DFT results

As measured, GaP (F-43m) has a volume of 20.24 Å³/atom (diffraction).
Q: What does MS2 give for GaP [P-6m2]?
A: The volume is 17.4 Å^3/atom.

Q: What does revPBE+D3(BJ) give for GaAl3N4 [P3m1] (+1.5% (0001) biaxial strain)?
A: The effective mass of electrons is 0.27 m0.

Task: estimate the SevenNet-0 (machine-learned potential) result for ZrGeO4 [I-4m2] (+3% biaxial strain in the (110) plane, other dimensions held).
Answer: E_strained − E_unstrained 24.64 meV per atom and mean in-plane stress σ∥ (positive = tensile) 9.559 GPa

Task: estimate the PBEsol result for HfZrSnSiS8 [Pmmm].
Answer: density of states N(E) averaged over approximately EF ± 0.4 eV 0.129 states/eV per atom

Task: estimate the PBE+U result for Li3AgV2F12 [P1].
Answer: volume 12.5 Å^3/atom

Task: estimate the PBEsol result for a sheet of WMoS2Te2 (remark: without LO-TO splitting).
Answer: ω_max(Γ) 408 1/cm

Task: estimate the PBEsol result for Pd2Ni6GeSi7 [Pm].
Answer: min. Ni–1NN distance 2.239 angstrom and longest Ni bond length in the first coordination shell 2.827 angstrom

Q: What does PBE+U give for Na2MnFeF6 [P4/mbm]?
A: The net magnetic moment μ is 0.00 μB/atom.

Task: estimate the HSEsol result for Pb4SeTe3 [P3m1].
Answer: calculated E_gap 1.44 eV

Q: What does LDA give for cubic rubidium germanium bromide [Pm-3m]?
A: The heat of formation is -1.38 eV per atom.

Task: estimate the revPBE+D3(BJ) result for InAlS3 [Cm] (-1% [010] uniaxial strain).
Answer: calculated E_gap 0.76 eV

Q: What does revPBE give for FeNiO2 [C2/m] (+2% (100) biaxial strain)?
A: The net magnetic moment μ is 0.00 μB/atom.

Task: estimate the PBE result for Tm9Mn6CoIn14 [Fm-3m].
Answer: volume 23.1 Å^3/atom

Measurements on unstrained GaAs (F-43m) find a band gap of 1.43 eV (bulk).
Task: estimate the HSE06 result for cubic gallium arsenide (-0.75% (001) biaxial strain).
Answer: calculated E_gap 1.08 eV

Task: estimate the PBE result for W3MoO12 [P4] (-3% biaxial strain in the (001) plane, other dimensions held) (remark: doubtful).
Answer: harmonic mean of the directional hole effective masses 1.342 m0

Task: estimate the SevenNet-0 (machine-learned potential) result for Sc2AgGeN4 [P-6m2].
Answer: incompressibility 153 GPa

Q: What does PBEsol give for Ru2Ni [P-3m1]?
A: The single-crystal elastic constant C13 is 141.4 GPa, the single-crystal elastic constant C33 is 546.3 GPa, the single-crystal elastic constant C44 is 119.6 GPa, the ħω_p (directional average) is 7.454 eV, the intraband plasma frequency ωp (E ∥ ab) is 8.044 eV and the free-carrier plasma energy in the c direction is 6.106 eV.

Q: What does r2SCAN give for Al2AsP [R3m] (remark: doubtful: it includes the strain energy of another functional's geometry)?
A: The total energy with respect to the P3m1 configuration with 17% unlike-atom pairs is 0.052 meV per atom.

Q: What does PBE give for IrMoO5 [Amm2]?
A: The longest O bond length in the first coordination shell is 2.075 angstrom.

Task: estimate the PBE+D3(BJ) result for BiTaBr8 [P2/m].
Answer: volume 32.0 Å^3/atom

Q: What does MACE-MPA-0 (machine-learned potential) give for TiSnPt2S8 [C2/m] (+3.6% (001) biaxial strain)?
A: The volume is 22.4 Å^3/atom.

Task: estimate the TPSS result for HfTiO4 [I41md] (+1.5% biaxial strain in the (001) plane).
Answer: effective mass of electrons 1.37 m0

Q: What does PBEsol give for Ba3Ge2 [P43212]?
A: The crystallographic density Dx is 5.566 g cm⁻³, the ⟨dNN⟩ is 3.058 angstrom, the unit-cell edge length a is 6.249 angstrom, the lattice parameter c is 17.03 angstrom and the Ge-site bond distance averaged over the first neighbor shell is 2.595 angstrom.

Task: estimate the r2SCAN result for VCoSi [F-43m] (+1% biaxial strain in the (001) plane).
Answer: calculated E_gap 0.74 eV

As measured, LiH (Fm-3m) has a highest zone-centre phonon of 590.4 cm⁻¹ (zone-centre TO phonon).
Task: estimate the PBE result for NaCl-type lithium hydride (remark: without LO-TO splitting).
Answer: ω_max(Γ) 588 1/cm

Q: What does PW91 give for YSc2N3 [I4/mmm]?
A: The lowest optical-branch frequency at the BZ center (negative for an imaginary mode) is 95.97 1/cm.

Task: estimate the r2SCAN+SOC result for AuGa3 [I4/mmm] (remark: doubtful: it includes the strain energy of another functional's geometry).
Answer: total energy with respect to the Amm2 structure 75.30 meV per atom

Q: What does PBE give for L10 VIr [P4/mmm] (-0.75% biaxial strain in the (001) plane)?
A: The lowest optical-branch frequency at the BZ center (negative for an imaginary mode) is 172.2 1/cm.

Task: estimate the vdW-DF-cx result for WVSe4 [P-6m2] (-2.25% axial strain along [1-100] at fixed cross-section).
Answer: density of states N(E) averaged over approximately EF ± 0.2 eV 0.266 states/eV per atom, spin polarisation near the Fermi level -25.21 % and largest atomic spin magnetic moment 0.917 μ_B

Task: estimate the LDA result for Hf2S2SeTe [P3m1] (with the lattice vectors of Mo2S2SeTe).
Answer: density of states N(E) averaged over approximately EF ± 0.2 eV 0.597 states/eV per atom

Q: What does r2SCAN give for HgZn7Te8 [Pm] (+3% (010) biaxial strain)?
A: The longest Zn bond length in the first coordination shell is 2.737 angstrom and the strain component in the direction normal to (010) is -1.983 %.

Task: estimate the LDA+U result for rutile vanadium dioxide (ferromagnetic (101) planes stacked antiferromagnetically).
Answer: net magnetic moment μ 0.00 μB/atom